Simulation summary

PET-OMat-S (machine-learned potential) run on Ti3Co3SiGe2 in P-6, #174 finished: formation energy = -0.66 eV/atom
PBE run on cristobalite-type boron arsenate, neutral O vacancy (V_O), 30-atom cell finished: largest shift of a host atom = 0.463 Å
PBEsol run on CoNi3Si8 in Pmmm, #47, neutral interstitial C (C_i), 24-atom cell, from the pure elements finished: formation energy = 3.88 eV
PBE run on AlN (aluminium nitride), (10-10) surface, 10.8 Å film finished: calculated band gap = 2.72 eV; vs measured: bulk AlN (wurtzite, P63mc): band gap = 6.2 eV (298 K)
optB86b-vdW run on GeSi3O8 in Immm, #71, Bi-for-Ge substitution (Bi_Ge), 1 in 4 finished: largest spin moment on one atom = 0.224 μB
LDA run on Hf2ZrSnO8 in Fmm2, #42, neutral Sn self-interstitial (Sn_i), 24-atom cell, from the pure elements (remark: doubtful: it includes the strain energy of another functional's geometry) finished: formation energy = 7.49 eV
RPBE run on Sc3InGa2N6 in Cm, #8, neutral Sc vacancy (V_Sc) (site 2 of 3), 24-atom cell (remark: doubtful: the moment doesn't fit the electron count, so bands are partly filled on this k-mesh) finished: net spin moment of the cell = 2.609 μB, largest spin moment on one atom = 0.522 μB
PBEsol run on MoFeGa in I4mm, #107 (remark: doubtful) finished: density of states within about 0.2 eV of the Fermi level = 0.726 states/eV per atom, mean Fermi velocity = 3.027 10⁵ m/s
r2SCAN+D3(BJ) run on rhombohedral antimony(III) iodide in R-3, #148, nanosheet, 2 layers finished: mean distance to the nearest neighbour = 3.014 Å, height between the outermost atoms = 10.52 Å, mean spacing of the layers = 6.964 Å
PBEsol run on B2 ruthenium monoaluminide(110) slab in Pm-3m, #221, 4.2 Å film finished: surface energy = 2.68 J/m2
PBE+D3(BJ) run on CdHgZnS3 in Imm2, (010) surface, 7.9 Å film finished: electron affinity = 4.32 eV
PBEsol run on NiPtGeSi in Pmn21, #31 finished: lattice constant a = 3.554 Å, lattice constant b = 5.428 Å, lattice constant c = 5.863 Å, density = 10.41 g/cm³, mean distance to the nearest neighbour = 2.369 Å, shortest distance between two atoms = 2.333 Å
r²SCAN run on GaAlBi2(11-20) slab in P3m1, #156, 11.2 Å film finished: ionization energy = 4.54 eV
SevenNet-l3i5 (machine-learned potential) run on Pb2ZrTiO6 (lead zirconate titanate 50/50) in P4/mmm, #123 finished: bulk modulus = 163 GPa; vs measured: PbZr0.5Ti0.5O3 (alloy): bulk modulus = 76 GPa (ceramic, sample possibly porous)
r²SCAN run on WGeSi in Cm, #8 (remark: doubtful: it includes the strain energy of another functional's geometry) finished: formation energy = -0.06 eV/atom
r2SCAN+rVV10+SOC run on ZrTi3Ge4Si4 in C222, #21 finished: density of states within about 0.4 eV of the Fermi level = 0.328 states/eV per atom
r²SCAN run on Pb3ZrTi2O9 in Pm, #6, Nb-for-Ti substitution (Nb_Ti) (5-fold site), 1 in 4 (remark: doubtful: it includes the strain energy of another functional's geometry) finished: substitution energy = 2.24 eV
PBEsol run on Ga3Al2AsSb4(010) slab in Cm, #8, 8.6 Å film finished: mean distance to the nearest neighbour = 2.567 Å, distance between the film's outermost nuclei = 7.184 Å, shortest distance between two atoms = 2.435 Å
PBEsol+D3 run on InGaAsSb in R3m, #160 finished: calculated band gap = 0.00 eV
PBE+D3(BJ) run on ScCl3 in R-3 finished: volume = 25.6 Å³/atom; vs measured: volume = 26.11 Å³/atom (293 K, diffraction)
PBE run on α-ScHO2 in Pnma, #62, neutral H vacancy (V_H), 32-atom cell (remark: doubtful) finished: largest spin moment on one atom = 0.548 μB
HSE06@PBE run on Ga2TeSe in P63mc, #186, nanosheet, 3 layers finished: calculated band gap = 1.28 eV; vs measured: GaTe0.5Se0.5 (alloy, monoclinic, C2/m): band gap = 1.8 eV (nanostructure, photoluminescence)
PBEsol run on In2Al3As4Sb in R3m, #160, neutral As vacancy (V_As) (site 3 of 4), 30-atom cell (remark: doubtful: the moment doesn't fit the electron count, so bands are partly filled on this k-mesh) finished: net spin moment of the cell = 0.616 μB, largest spin moment on one atom = 0.060 μB
PBE run on GaAlSb2 in C2/m, #12, neutral interstitial H (H_i), 32-atom cell finished: density of states within about 0.4 eV of the Fermi level = 0.390 states/eV per atom
MACE-MPA-0+D3(BJ) (machine-learned potential) run on WSTe in P63mc, #186, nanosheet, 3 layers finished: cleavage energy = 0.72 J/m2
PBEsol run on TaCo3 in R-3m, #166 finished: density of states within about 0.4 eV of the Fermi level = 1.080 states/eV per atom
GFN1-xTB (tight binding) run on Al3GaP2As2 in Fmm2 finished: energy of mixing from Al2PAs and Ga2PAs in the P-4m2 structure = -30.48 meV/atom
PBEsol run on AlTaO4 (aluminium tantalate) in C2/m, #12, (100) surface, 5.8 Å film finished: electron affinity = 3.32 eV
B3LYP run on MnSeO4 (manganese(II) selenate) in Cmcm, #63 (remark: not the ground state) finished: calculated widest gap near the Fermi level = 2.531 eV, calculated gap between filled and empty levels = 2.531 eV, largest spin moment on one atom = 4.132 μB; vs measured: ordered moment = 4.76 μB (α, NiSO4 type, for Mn, 5 K, neutron diffraction)
PBE run on WMoC in R3m, (11-20) surface, 4.5 Å film finished: work function = 3.99 eV
PBE0@PBE run on InGaPAs in P3m1 finished: calculated widest gap near the Fermi level = 1.553 eV, calculated gap between filled and empty levels = 1.553 eV
WC run on CoPd2Ni(110) slab in Pmm2, #25, 8.5 Å film finished: net magnetic moment = 0.84 μB/atom